Task: estimate the r2SCAN+rVV10 result for the chromium telluride Cr9Te (P4/nmm, #129).
Answer: ρ_calc 6.30 g/cm^3, E_compound − E_competing phases 94 meV atom⁻¹, atomization energy per atom 3.61 eV/atom and density of states at the Fermi energy 0.04 per eV per atom

Q: What does r²SCAN give for the dysprosium molybdenum oxide Dy2MoO5 (C2/m, #12)?
A: The mean atomic volume is 13.2 A^3/atom.

Task: estimate the r²SCAN result for the lutetium iron silicide Lu3Fe2Si3 (Cmcm, #63).
Answer: total magnetic moment per atom 0.00 μB/atom

Q: What does r2SCAN+rVV10 give for Al2SnO5 (Pnnm)?
A: The ρ_calc is 4.27 g/cm^3, the E_compound − E_competing phases is 111 meV atom⁻¹ and the atomization energy per atom is 5.88 eV/atom.

Q: What does r²SCAN give for BaCr4O6 (P4/mmm)?
A: The total magnetic moment per atom is 0.00 μB/atom.

Q: What does r²SCAN give for Sc2Pd3PtGa2 (Pn-3m)?
A: The calculated band gap is 0.00 eV.

Q: What does r2SCAN+DMFT at 600 K with a fixed double counting give for Ni2MnTe2 (P-3m1) (double counting: fixed, bands: r2scan, kelvin: 600)?
A: The smaller of the magnetic-ion shares of the valence and conduction band edge states in DMFT, taken as 0 when no gap exists or a wide band sets it is 0.00 % and the DMFT average long-lived local moment per Mn atom is 4.09 μB.

Q: What does r²SCAN give for B1 scandium monoantimonide?
A: The mean atomic volume is 25.4 A^3/atom.
In experiments on it, the volume is 24.87 Å³/atom (diffraction).

Task: estimate the r2SCAN+rVV10 result for ScInSb2 (C2221).
Answer: ρ_calc 6.66 g/cm^3, E_compound − E_competing phases 181 meV atom⁻¹, atomization energy per atom 3.60 eV/atom and density of states at the Fermi energy 0.30 per eV per atom

Q: What does r2SCAN+rVV10 give for dichromium trisulfide (R-3c, #167)?
A: The ρ_calc is 3.93 g/cm^3 and the atomization energy per atom is 4.40 eV/atom.
In the lab, Cr2S3 (phase not stated) shows a density of 3.77 g/cm³ (292 K) and a cohesive energy of 4.05 eV per atom (heats of formation).

Task: estimate the r2SCAN+U result for the nickel molybdenum oxide Ni3MoO6 (P2_1/c, #14).
Answer: maximum local magnetic moment 1.66 μB, saturation magnetization 0.00 T and FM stabilisation energy against the most favourable competing order -32 meV per magnetic atom

Q: What does r2SCAN+rVV10 give for the palladium telluride PdTe5 (P2/m, #10)?
A: The shear modulus is 21 GPa and the Young's modulus is 53 GPa.

Task: estimate the r²SCAN result for the Mg-Cu-Ag compound MgCu2Ag (R-3, #148).
Answer: formation enthalpy -0.08 eV/atom

Q: What does r²SCAN give for the iron tin germanide Fe3Sn6Ge (C2/m, #12)?
A: The ρ_calc is 7.72 g/cm^3, the E_compound − E_competing phases is 258 meV atom⁻¹, the atomization energy per atom is 3.52 eV/atom and the density of states at the Fermi energy is 0.46 per eV per atom.

Q: What does r2SCAN+rVV10 give for the tantalum bismuth oxide Ta2Bi2O (P1, #1)?
A: The formation enthalpy is -0.82 eV/atom.

Task: estimate the r²SCAN result for the strontium gadolinium aluminum oxide Sr3GdAl8O16 (P2_1, #4).
Answer: compression modulus 95 GPa

Task: estimate the r²SCAN result for the calcium zinc uranium oxide CaZnUO5 (Pnma, #62).
Answer: total magnetic moment per atom 0.00 μB/atom

Q: What does r2SCAN+rVV10 give for Cs8Pb7ZnO12 (R3)?
A: The formation enthalpy is -1.43 eV/atom.

Task: estimate the r²SCAN result for the Hf-Mn-Co compound HfMn3Co4 (Im-3m, #229).
Answer: mean atomic volume 12.6 A^3/atom

Q: What does spin-polarised G0W0 from HSE06 (with r2SCAN+U's spin-orbit coupling added) give for MgInMoO4 (Imma) (start: HSE06)?
A: The HSE06+G0W0 band gap with spin-orbit coupling is 2.19 eV, the exchange splitting of the conduction band minimum from G0W0 on top of HSE06 including spin-orbit coupling is 0.00 eV and the HSE06+G0W0+SOC energy of the lowest empty d level relative to the conduction band minimum is 1.92 eV.

Task: estimate the r2SCAN+rVV10 result for wurtzite GeSi.
Answer: shear modulus 64 GPa and Young's modulus 153 GPa

Task: estimate the r2SCAN+U+rVV10 result for NiZrSnO6 (P321).
Answer: mean atomic volume 10.9 A^3/atom

Q: What does r²SCAN give for U2ReIr3 (P63/mmc)?
A: The formation enthalpy is -0.51 eV/atom.

Task: estimate the r²SCAN result for ilmenite-type LiAsO3 (R-3).
Answer: shear modulus 53 GPa and Young's modulus 137 GPa